Computed values

PdRaCl<sub>6</sub> in R-3m, No. 166 was studied in HLE17, where its theoretical energy gap equals 0.83 eV.
In<sub>2</sub>AgAsS<sub>2</sub> in I-4m2, No. 119 was studied in GW (G₀W₀@HSE06), where its theoretical energy gap equals 0.93 eV.
Sr<sub>2</sub>SiS<sub>4</sub> in Ama2, No. 40 was studied in TASK, where its theoretical energy gap equals 4.78 eV. In the lab, Sr2SiS4 (P21/m) shows an optical gap of 4.35 eV (roughly, the onset of absorption, at an unstated temperature, by diffuse reflectance, on a powder).
Within HISS, germanium carbide (GeC) in P4<sub>2</sub>/mnm, No. 136 is found to have a theoretical energy gap of 3.41 eV.
trichromium silicide (Cr<sub>3</sub>Si) in Pm-3n, No. 223 (-1% (111) biaxial strain) was studied in PBEsol, where its theoretical energy gap equals 0.00 eV. Experiment gives unstrained Cr3Si (A15, Pm-3n) a band gap of 0 eV (metallic, no gap).
Within BEEF-vdW, TaNbSe in P4/nmm is found to have a theoretical energy gap of 0.00 eV.
Within HSE06, CaPbHf2O6 in Imm2 (on the lattice of SrPbHf2O6) is found to have a theoretical energy gap of 4.47 eV.
PtIr2Cu3 in P-6m2 (+0.75% biaxial strain in the (0001) plane) was studied in HSE06, where its theoretical energy gap equals 0.00 eV.
InRb<sub>2</sub>CsBr<sub>3</sub>Cl in Pm, No. 6 (-0.8% (001) biaxial strain) was studied in HSE06, where its theoretical energy gap equals 4.13 eV.
Within M08-HX, tellurium disulfide (TeS<sub>2</sub>) in R-3m, No. 166 is found to have a theoretical energy gap of 2.83 eV.
Al<sub>2</sub>Co<sub>3</sub>Ge<sub>2</sub> in Immm, No. 71 (+0.5% (100) biaxial strain) was studied in r2SCAN, where its theoretical energy gap equals 0.00 eV.
Within rev-vdW-DF2, Sb<sub>2</sub>Se<sub>2</sub>Te in R-3m, No. 166 (under 3 GPa pressure) is found to have a theoretical energy gap of 0.00 eV.
Within r2SCAN, trigonal barium disilicide in P-3m1, No. 164 (-1.5% (10-10) biaxial strain) is found to have a theoretical energy gap of 0.00 eV. Experimentally, unstrained BaSi2 (orthorhombic BaSi2 type, Pnma) has a band gap of 1.3 eV (300 K, indirect).
Within RS-DDH, MgZnSe2 in R3m (-2.4% biaxial strain in the (0001) plane) is found to have a theoretical energy gap of 2.96 eV.
Within HSE06, copper(I) tetracyanoborate (CuBC<sub>4</sub>N<sub>4</sub>) in P-43m, No. 215 (+1.2% (111) biaxial strain) is found to have a theoretical energy gap of 4.82 eV.
Within rev-vdW-DF2, ordered Hf<sub>0.75</sub>Zr<sub>0.25</sub>Se<sub>1.25</sub>Te<sub>0.75</sub> in P3m1, No. 156 is found to have a theoretical energy gap of 0.00 eV.
Re<sub>5</sub>V<sub>3</sub> in P4/mmm, No. 123 was studied in HSE06, where its theoretical energy gap equals 0.00 eV.
Ga<sub>4</sub>Co<sub>3</sub>Mn in P4/mmm, No. 123 (+3% [001] uniaxial strain) was studied in HSE06, where its theoretical energy gap equals 0.00 eV.
Within r2SCAN, AgAu<sub>4</sub> in I4/mmm, No. 139 is found to have a theoretical energy gap of 0.00 eV.
Within r2SCAN+rVV10, GaS in R3m is found to have a theoretical energy gap of 1.85 eV. Experimentally, GaS (3-layer polytype, R3m) has a band gap of 2.53 eV (nanostructure, optical).
Within r2SCAN, AgTi<sub>2</sub>ZrN in P4/mmm, No. 123 is found to have a theoretical energy gap of 0.00 eV.
AuRh<sub>3</sub>Ta<sub>2</sub> in Pm, No. 6 was studied in HSE06, where its theoretical energy gap equals 0.00 eV.
Within B3LYP, half-Heusler PdYSb (biaxially strained by -3.6% in the (001) plane, cell otherwise fixed) is found to have a theoretical energy gap of 0.86 eV.
Al<sub>4</sub>Ga<sub>2</sub>La in Cmmm, No. 65 was studied in HSE06, where its theoretical energy gap equals 0.00 eV.
Within vdW-DF3-opt2, Ga<sub>4</sub>MgAs<sub>4</sub>Se in R3m, No. 160 is found to have a theoretical energy gap of 0.18 eV.
CdMg<sub>2</sub>O<sub>3</sub> in Cmcm, No. 63 (in the unit cell of Mg<sub>2</sub>ZnO<sub>3</sub>) was studied in AM05, where its theoretical energy gap equals 1.42 eV.
monoclinic TaBiBa<sub>2</sub>O<sub>6</sub> (+2% (100) biaxial strain) was studied in r2SCAN, where its theoretical energy gap equals 2.82 eV. As measured, TaBiBa2O6 (R-3) has a band gap of 3.2 eV (film, 40 nm, optical absorption).
CaCu5 in F-43m was studied in r2SCAN, where its theoretical energy gap equals 0.00 eV.
AuAs in Cmcm was studied in HSE06, where its theoretical energy gap equals 0.00 eV.
bismuth tantalate (BiTaO<sub>4</sub>) in I4<sub>1</sub>/amd, No. 141 (in the unit cell of BiVO<sub>4</sub>) was studied in LAK, where its theoretical energy gap equals 3.32 eV. In the lab, unstrained BiTaO4 (phase not stated) shows a band gap of 2.6 eV.
AlSc<sub>2</sub>Mg in Fm-3m, No. 225 was studied in MS2, where its theoretical energy gap equals 0.00 eV.
zinc-blende ZnO was studied in r2SCAN+D3(BJ), where its theoretical energy gap equals 1.13 eV. When it is measured, the band gap is 3.27 eV (zinc blende).